Simulation summary

AuBr2ClK2Rb2 (space group P2/m), (001)-plane biaxial strain: +2.4% / r2SCAN / computed direct band gap: 3.600 eV
InAl2NAs2 (space group P3m1) / LDA (remark: doubtful: it includes the strain energy of another functional's geometry) / E_f: -0.3 eV/atom
C6HCl2N3O6 (space group C2) / PBE0 / computed VBM–CBM gap: 4.7 eV
hexagonal Pt2Si, applied [1-100]–[0001] shear of +2.25% / PBEsol / N(E) within ~0.2 eV of EF: 0.203 states/eV per atom / strain energy per atom: 2.283 meV atom⁻¹ / shearing stress: 2.262 GPa
C16H6F4N2O2 (space group P2_1/c), 2 GPa / HSE06+D3(BJ) / volume: 9 Å3/atom [observed: C16H6F4N2O2 (P21/c) at ambient pressure: volume = 10.29 Å³/atom (100 K, diffraction)]
Ba2ZnMoO6 (space group Fm-3m) / PBEsol / E_f: -2.4 eV/atom
intermetallic Nb10Mo (space group C2/m), 4 GPa / r2SCAN / longest center-to-vertex distance in the Mo coordination polyhedron: 2.826 Å / volumetric strain: -2.093 %
BSn3Ti5 (space group P6_3/mcm) / r2SCAN / crystal density: 6.533 g cm⁻³ / average nearest-neighbor distance: 2.547 Å / cell length a: 8.089 Å / cell parameter along the c axis: 5.438 Å / avg. 1NN shell distance (Ti site): 2.655 Å
Sr2Bi2O2Se3 (space group C2/m) / HSE06 / E_f: -1.6 eV/atom
Sc3Pd2Zn3Ga (space group P-6) / PBEsol+D3(BJ)-ATM (remark: doubtful) / N(E) within ~0.2 eV of EF: 0.609 states/eV per atom
barium hafnium manganese oxide (Ba3HfMn2O9) (space group P-3m1) / PBEsol+DMFT / largest lasting magnetic moment of any d shell in the paramagnetic regime: 2.979 μ_B / largest instantaneous d-shell moment m_inst: 3.181 μ_B
intermetallic CoNi12Ga3 (space group P4/mmm) / r2SCAN / net magnetization: 0.4 μB/atom
Cl6InKTiTl (space group R3), (11-20)-plane biaxial strain: +2% / HSE06 / net magnetization: 0.1 μB/atom
Ba3SrFe2O6 (space group C2) / r2SCAN / volume: 17 Å3/atom
GeNb2Ni2Si3 (space group P4mm), same cell size and shape as Ni2Mo2Si3Ge / HSE06 / computed VBM–CBM gap: 0.0 eV
Cs2S3Si (space group C2/m), +2% strain applied along the [100] axis / HSE06 / electron effective mass: 1.30 m_e